Computed values

| Compound | Space group | System | Method | Remark | Result | measured |
|---|---|---|---|---|---|---|
| InGaAsP | P3m1 | (112̄0) face, 8.3 Å film | PBE | - | γ_surf 0.5 J/m^2 | - |
| ilmenite-type lithium metaarsenate | R3̄ | - | CHGNet 0.3.0 (machine-learned potential) | - | V/N 10 Å^3/atom | volume = 9.48 Å³/atom (diffraction) |
| Ta-W-Mo compound TaWMo | I4mm | point defect Hᵢ (q = 0), 27-atom cell | PBEsol | - | density of electronic states g(E) within roughly 0.4 eV on either side of the Fermi level 0.413 states/eV per atom | - |
| ScGe₂SbSe₅ | P3m1 | - | LDA | doubtful | effective mass of electrons 0.55 m_0 | - |
| diiron silicide | P3̄m1 | - | PBE | - | unit-cell parameter a 3.941 angstrom; lattice parameter c 4.852 angstrom; mass density 7.111 g cm⁻³; average distance from each atom to its closest neighbor 2.392 angstrom; shortest interatomic distance 2.375 angstrom | a = 4.052 Å (hexagonal); Fe2Si (phase not stated): density = 7 g/cm³ |
| Hf₃Nb₅N₈ (hafnium niobium nitride) | Pmm2 | point defect V_{N} (q = 0) (site 1 of 4), 32-atom cell | r2SCAN | - | density of electronic states g(E) within roughly 0.4 eV on either side of the Fermi level 0.314 states/eV per atom | - |
| Ta-Nb compound TaNb₃ | Fm3̄m | (110) face, 11.6 Å film | PBEsol | doubtful | density of electronic states g(E) within roughly 0.2 eV on either side of the Fermi level 1.325 states/eV per atom | - |
| SnSiO₄ | P2₁ | point defect V_{O} (q = 0) (site 2 of 4), 24-atom cell | r2SCAN | - | maximum host-atom displacement 0.580 angstrom | - |